DFT results

DFT-PBEsol run on InMnO₃ [P6₃/mmc], tin dopant on a manganese site, Sn doping level: 25% (remark: not the ground state) finished: total spin moment per cell = 11.84 μ_B, max. atomic spin moment m_s = 3.104 μ_B
DFT-PBE run on AgCu5Sn2 [Pmm2] finished: mean density of states in a window of roughly ±0.4 eV centred on E_F = 0.262 states/eV per atom
DFT-PBE run on TiCrH [Amm2] finished: E_f = -0.05 eV/atom
DFT-PBE run on khatyrkite (Al₂Cu), (101) slab, 3.8 Å thick finished: surface energy σ = 1.14 J/m^2
DFT-PBEsol run on Cd₂PI [P3m1], (112̄0) slab, 6.5 Å thick finished: surface energy σ = 0.28 J/m^2
DFT-PBE run on wurtzite InAs [P63mc], (11-20) surface, 8.5 Å film (remark: doubtful: it includes the strain energy of another functional's geometry) finished: surface energy σ = 0.39 J/m^2 [measured: InAs (F-43m): surface energy 0.43 J/m² (single crystal, (110) face, indentation)]
DFT-PBE run on Al₂InN₃ [P3̄m1], (101̄0) slab, 7.9 Å thick finished: surface energy σ = 2.68 J/m^2
DFT-PBE run on MnS₂ [Pa3̄], (001) slab, 5.4 Å thick finished: E_vac − E_CBM = 4.66 eV
rev-vdW-DF2 run on 2H-SiC, (101̄0) slab, 5.3 Å thick hydrogen-passivated film (remark: doubtful: it includes the strain energy of another functional's geometry) finished: surface energy referenced to the bulk and molecular H₂ = 0.195 J/m^2
DFT-PBE run on HfGeO₄ [Cmmm], (100) slab, 13.0 Å thick finished: valence band maximum below the vacuum level = 7.91 eV
DFT-PBEsol run on ScAu₂ [I4/mmm], (100) slab, 5.3 Å thick finished: electron work function = 4.04 eV
DFT (LDA) run on CdNiO₂ [P3m1], (112̄0) slab, 9.8 Å thick finished: surface energy σ = 0.63 J/m^2
DFT-PBE run on HfZrCN [P3m1], (11-20) surface, 8.0 Å film finished: electron work function = 3.50 eV
DFT (r2SCAN) run on Pb₂SeTe [P4mm], neutral lead vacancy (next to 4 Se and 2 Te), 32-atom host supercell finished: computed largest gap near E_F = 0.873 eV, computed energy separation between the highest filled and lowest empty states = 0.000 eV [measured: undoped PbSe0.5Te0.5 (alloy, Fm-3m): band gap 0.3 eV (300 K, optical gap)]
DFT-PBEsol run on Li₂GeO₃ [Cmc2₁] finished: E_f = -2.05 eV/atom
PW91 run on MoC [P63/mmc], (10-10) surface, 7.5 Å film (remark: doubtful: it includes the strain energy of another functional's geometry) finished: surface energy σ = 2.16 J/m^2